Computed values

trigonal MgBe3O4 in P3m1, (11-20) face, t_film = 5.7 Å by GGA-PBE -> valence band maximum below the vacuum level 6.18 eV
trigonal ordered Ge0.75Sn0.25 in P-3m1, (10-10) face, 14.4 Å slab, dangling bonds saturated with H by GGA-PBEsol -> valence band maximum below the vacuum level 4.20 eV
hexagonal InS (indium monosulfide) in P6_3/mmc, ultrathin sheet, layer number N = 1 by GGA-PBEsol -> valence band maximum below the vacuum level 6.42 eV
monoclinic ordered PbS0.8Te0.2 in C2/m, (1 0 0) face, t_film = 12.4 Å by GGA-PBE -> valence band maximum below the vacuum level 4.57 eV
α-tin monoxide, ultrathin sheet, N = 3 layers by PBE+D3(BJ) -> valence band maximum below the vacuum level 4.28 eV; vs experiment: SnO (P4/nmm): ionisation energy = 4.65 eV (film, p-type, measured in air, photoelectron spectroscopy in air)
beta-mercury sulfide in F-43m, (1 1 0) face, t_film = 22.9 Å by r²SCAN -> valence band maximum below the vacuum level 5.73 eV; vs experiment: HgS (phase not stated): ionisation energy = 5.9 eV (photoelectric threshold)
Ge3N4 (germanium nitride), (0001)-cut slab, thickness ~8 Å, P replacing the outermost N atoms by r²SCAN -> valence band maximum below the vacuum level 6.00 eV
Ga2Al3As5, (100) film, about 8 Å thick ({110} on the underlying cubic axes) by r²SCAN -> valence band maximum below the vacuum level 5.49 eV
monoclinic Ge3STe2 in Cm, (0 1 0) face, t_film = 6.1 Å by HSE -> valence band maximum below the vacuum level 4.94 eV
Al2PAs in R3m, (11-20) surface, 9.9 Å film by revPBE+D3(BJ) -> valence band maximum below the vacuum level 5.38 eV
orthorhombic ScGaAlN3 in Imm2, (0 1 0) face, t_film = 6.6 Å by HSE -> valence band maximum below the vacuum level 5.09 eV
Bi3Sb3Se3TeS5, ultrathin sheet by r²SCAN (remark: doubtful) -> valence band maximum below the vacuum level 5.68 eV
ordered PtSe0.5S0.5Te, ultrathin sheet by r²SCAN (remark: doubtful) -> valence band maximum below the vacuum level 6.19 eV
rhombohedral ordered Mg0.5Zn0.5Se in R3m, (11-20) face, t_film = 8.2 Å by PBEsol+D3(BJ) -> valence band maximum below the vacuum level 5.98 eV
wurtzite AlP in P63mc, (11-20) surface, 3.9 Å film by GGA-PBE -> valence band maximum below the vacuum level 5.98 eV
orthorhombic germanium selenide, ultrathin sheet, N = 2 layers by LDA -> valence band maximum below the vacuum level 4.78 eV; vs experiment: GeSe (orthorhombic (GeS-type, Pnma)): ionisation energy = 5.47 eV (photoemission)
hexagonal Rb3Bi in P6_3/mmc, (0001) face, t_film = 17.4 Å by revPBE+D3(BJ) -> valence band maximum below the vacuum level 2.04 eV
rhombohedral BiSbTe3 in R3m, ultrathin sheet, N = 3 layers by LDA -> valence band maximum below the vacuum level 5.02 eV
Bi3SbSe6, neutral Se vacancy (site 3 of 6) in a sheet, 20-atom cell by GGA-PBEsol -> valence band maximum below the vacuum level 4.96 eV
trigonal Ga5AlN6 in P31m, (10-10) face, t_film = 14.3 Å by HSE06@PBE -> valence band maximum below the vacuum level 6.81 eV
2H-gallium phosphide, (10-10) face, t_film = 13.4 Å by revPBE -> valence band maximum below the vacuum level 5.23 eV; vs experiment: GaP (F-43m): ionisation energy = 6.05 eV
HgZnSe2 in P3m1, (11-20) surface, 8.3 Å film by GGA-PBEsol -> valence band maximum below the vacuum level 5.64 eV
Bi2InSbTe6, neutral Sb-on-Te antisite (next to 1 Bi and 2 In) in a sheet, 20-atom cell by PBE0@PBE (remark: doubtful) -> valence band maximum below the vacuum level 5.67 eV
rock-salt PbSe in Fm-3m, (001) surface, 9.2 Å film by HSE06@PBE -> valence band maximum below the vacuum level 4.65 eV
Cu2InAlO4 in P-3m1, (11-20) surface, 6.1 Å film by PBEsol+U -> valence band maximum below the vacuum level 5.10 eV
monoclinic Pt4Tl2Bi3I3 in Cm, ultrathin sheet, N = 2 layers by GGA-PBE (remark: doubtful) -> valence band maximum below the vacuum level 4.50 eV
chalcopyrite AgGaS2 in I-42d, (110) surface, 12.0 Å film by rev-vdW-DF2 -> valence band maximum below the vacuum level 6.17 eV
monoclinic ordered Zr0.5Ti0.5PCl in Pm, ultrathin sheet, layer number N = 1 by r²SCAN+rVV10 (remark: doubtful) -> valence band maximum below the vacuum level 6.73 eV
half-Heusler TiPtGe in F-43m, (110) surface, 4.2 Å film by GGA-PBE -> valence band maximum below the vacuum level 4.27 eV
ScGaZnO4 in R3m, (11-20) surface, 8.2 Å film by LDA -> valence band maximum below the vacuum level 6.14 eV
tetragonal Ga2AlP2As in I-4m2, (1 0 0) face, t_film = 7.8 Å by r²SCAN -> valence band maximum below the vacuum level 5.57 eV
1T-SnSSe, ultrathin sheet, N = 2 layers by PBE+rVV10L (remark: doubtful) -> valence band maximum below the vacuum level 6.36 eV